At the rSCAN level, Ir shows a bulk modulus of 376 GPa. As measured, it has a bulk modulus of 383 GPa (fcc, powder, 300 K, diamond-anvil cell x-ray diffraction).
According to PET-OMat-S (machine-learned potential), Ti2SiN4 (space group Cc) (remark: doubtful: it relaxed to a cell whose proportions differ from the given one's by over 8%) has a bulk modulus of 121 GPa.
According to rev-vdW-DF2, BN (space group P-6m2) has a bulk modulus of 140 GPa. Measurements on BN (zincblende, F-43m) find a bulk modulus of 382 GPa (angle-dispersive XRD).
According to DFT (PBE), fluorite CdF2 (space group Fm-3m) has a bulk modulus of 94 GPa. As measured, it has a bulk modulus of 106 GPa.